Computed values

formula	space group	method	remark	result	experiment
ScNbO<sub>4</sub> (scandium niobate)	I-4m2	DFT-HSE06	-	calculated direct gap E<sub>g</sub>^dir 3.74 eV	ScNbO4 (monoclinic wolframite-type, P2/c): band gap = 4.8 eV (powder, UV-vis diffuse reflectance)
Bi<sub>2</sub>In<sub>7</sub>Se<sub>12</sub>	R-3m	r2SCAN+rVV10	-	bulk modulus B 25 GPa	-
MnPtI<sub>4</sub>	P4<sub>2</sub>/mcm	r2SCAN+U+rVV10	the magnetic order is undecided	net spin moment 0.0 μB/atom	-
Mg5Zn2O7	C2/m	DFT-r2SCAN	-	net spin moment 0.0 μB/atom	-
CaGd<sub>3</sub>LuSi<sub>3</sub>O<sub>13</sub>	P6<sub>3</sub>	DFT-r2SCAN	-	volume 12 Å^3/atom	-
AlB2-type titanium diboride (11-22) surface	-	DFT-PBEsol	-	γ<sub>surf</sub> 3.7 J m-2	-
NaSr<sub>4</sub>GdAg<sub>6</sub>(AsO<sub>4</sub>)<sub>6</sub>	P1	DFT-r2SCAN	-	bulk modulus B 74 GPa	-
Zn<sub>2</sub>Ti<sub>3</sub>Nb<sub>2</sub>N<sub>4</sub>	R-3m	DFT-r2SCAN	-	E<sub>f</sub> -1.3 eV/atom	-